We ran a learned potential, on a structure that the potential relaxed and DFT didn't on rhombohedral NiSiTe (#166) and found that its mean atomic volume of the structure optimised with a machine-learned potential and not with DFT is 18.05 Å3/atom, its ΔE_f with both energy and relaxation from an ML potential instead of DFT is -0.278 eV per atom and its ΔE_MLIP vs. competing phases (MLIP-relaxed, not DFT-relaxed) is 57 meV per atom. Measurements on PtGe (Pnma) find a volume of 16.08 Å³/atom (diffraction). Measurements on PtGe (Pnma) find a formation enthalpy of -90.79 kJ/mol (direct synthesis calorimetry). We ran a learned potential, on a structure that the potential relaxed and DFT didn't on orthorhombic PtGe (#63) and found that its mean atomic volume of the structure optimised with a machine-learned potential and not with DFT is 16.52 Å3/atom, its ΔE_f with both energy and relaxation from an ML potential instead of DFT is -0.178 eV per atom and its ΔE_MLIP vs. competing phases (MLIP-relaxed, not DFT-relaxed) is 292 meV per atom. When cubic TlMn3O6 (#206) is calculated with a learned potential, on a structure that the potential relaxed and DFT didn't, the mean atomic volume of the structure optimised with a machine-learned potential and not with DFT is 11.51 Å3/atom, the ΔE_f with both energy and relaxation from an ML potential instead of DFT is -1.673 eV per atom and the ΔE_MLIP vs. competing phases (MLIP-relaxed, not DFT-relaxed) is 74 meV per atom. When tetragonal Li2NiH2 (#139) is calculated with a learned potential, on a structure that the potential relaxed and DFT didn't, the mean atomic volume of the structure optimised with a machine-learned potential and not with DFT is 8.39 Å3/atom, the ΔE_f with both energy and relaxation from an ML potential instead of DFT is -0.280 eV per atom and the ΔE_MLIP vs. competing phases (MLIP-relaxed, not DFT-relaxed) is 102 meV per atom. When Pd3RhO7 (P-1) is calculated with a learned potential, on a structure that the potential relaxed and DFT didn't, the mean atomic volume of the structure optimised with a machine-learned potential and not with DFT is 10.67 Å3/atom, the ΔE_f with both energy and relaxation from an ML potential instead of DFT is -0.440 eV per atom and the ΔE_MLIP vs. competing phases (MLIP-relaxed, not DFT-relaxed) is 123 meV per atom. We ran a learned potential, on a structure that the potential relaxed and DFT didn't on orthorhombic Na3AlCH2Se2 (#61) and found that its mean atomic volume of the structure optimised with a machine-learned potential and not with DFT is 18.64 Å3/atom, its ΔE_f with both energy and relaxation from an ML potential instead of DFT is -0.767 eV per atom and its ΔE_MLIP vs. competing phases (MLIP-relaxed, not DFT-relaxed) is 98 meV per atom. When orthorhombic Y3GaTe5Se (#36) is calculated with a learned potential, on a structure that the potential relaxed and DFT didn't, the mean atomic volume of the structure optimised with a machine-learned potential and not with DFT is 30.47 Å3/atom, the ΔE_f with both energy and relaxation from an ML potential instead of DFT is -1.373 eV per atom and the ΔE_MLIP vs. competing phases (MLIP-relaxed, not DFT-relaxed) is 71 meV per atom. When cubic Ba3ZrOH8 (#221) is calculated with a learned potential, on a structure that the potential relaxed and DFT didn't, the mean atomic volume of the structure optimised with a machine-learned potential and not with DFT is 14.61 Å3/atom, the ΔE_f with both energy and relaxation from an ML potential instead of DFT is -0.756 eV per atom and the ΔE_MLIP vs. competing phases (MLIP-relaxed, not DFT-relaxed) is 223 meV per atom. When cubic Bi3W3O11 (#201) is calculated with a learned potential, on a structure that the potential relaxed and DFT didn't, the mean atomic volume of the structure optimised with a machine-learned potential and not with DFT is 12.20 Å3/atom, the ΔE_f with both energy and relaxation from an ML potential instead of DFT is -1.710 eV per atom and the ΔE_MLIP vs. competing phases (MLIP-relaxed, not DFT-relaxed) is 125 meV per atom. We ran a learned potential, on a structure that the potential relaxed and DFT didn't on rhombohedral Rb3LiF4 (#167) and found that its mean atomic volume of the structure optimised with a machine-learned potential and not with DFT is 18.98 Å3/atom, its ΔE_f with both energy and relaxation from an ML potential instead of DFT is -2.936 eV per atom and its ΔE_MLIP vs. competing phases (MLIP-relaxed, not DFT-relaxed) is 29 meV per atom. When triclinic K4ZnSeS2 (#2) is calculated with a learned potential, on a structure that the potential relaxed and DFT didn't, the mean atomic volume of the structure optimised with a machine-learned potential and not with DFT is 28.81 Å3/atom, the ΔE_f with both energy and relaxation from an ML potential instead of DFT is -1.216 eV per atom and the ΔE_MLIP vs. competing phases (MLIP-relaxed, not DFT-relaxed) is 58 meV per atom. When Y2NbMoC3 (R3m) is calculated with a learned potential, on a structure that the potential relaxed and DFT didn't, the mean atomic volume of the structure optimised with a machine-learned potential and not with DFT is 14.64 Å3/atom, the ΔE_f with both energy and relaxation from an ML potential instead of DFT is -0.330 eV per atom and the ΔE_MLIP vs. competing phases (MLIP-relaxed, not DFT-relaxed) is 186 meV per atom. When La4Sb3 (I-43d) is measured, the volume is 31.89 Å³/atom (diffraction) and the formation enthalpy is -832.1 kJ/mol, or -1.232 eV/atom (300 K, direct-reaction isoperibol calorimetry). When tetragonal La4Sb3 (#139) is calculated with a learned potential, on a structure that the potential relaxed and DFT didn't, the mean atomic volume of the structure optimised with a machine-learned potential and not with DFT is 33.29 Å3/atom, the ΔE_f with both energy and relaxation from an ML potential instead of DFT is -1.252 eV per atom and the ΔE_MLIP vs. competing phases (MLIP-relaxed, not DFT-relaxed) is 35 meV per atom. When Na3C4S (R-3m) is calculated with a learned potential, on a structure that the potential relaxed and DFT didn't, the mean atomic volume of the structure optimised with a machine-learned potential and not with DFT is 18.91 Å3/atom, the ΔE_f with both energy and relaxation from an ML potential instead of DFT is -0.419 eV per atom and the ΔE_MLIP vs. competing phases (MLIP-relaxed, not DFT-relaxed) is 61 meV per atom. We ran a learned potential, on a structure that the potential relaxed and DFT didn't on orthorhombic ScGeSbTe4 (#62) and found that its mean atomic volume of the structure optimised with a machine-learned potential and not with DFT is 30.69 Å3/atom, its ΔE_f with both energy and relaxation from an ML potential instead of DFT is -0.536 eV per atom and its ΔE_MLIP vs. competing phases (MLIP-relaxed, not DFT-relaxed) is 37 meV per atom. When tetragonal Tl2PtSiS4 (#140) is calculated with a learned potential, on a structure that the potential relaxed and DFT didn't, the mean atomic volume of the structure optimised with a machine-learned potential and not with DFT is 22.62 Å3/atom, the ΔE_f with both energy and relaxation from an ML potential instead of DFT is -0.565 eV per atom and the ΔE_MLIP vs. competing phases (MLIP-relaxed, not DFT-relaxed) is 24 meV per atom.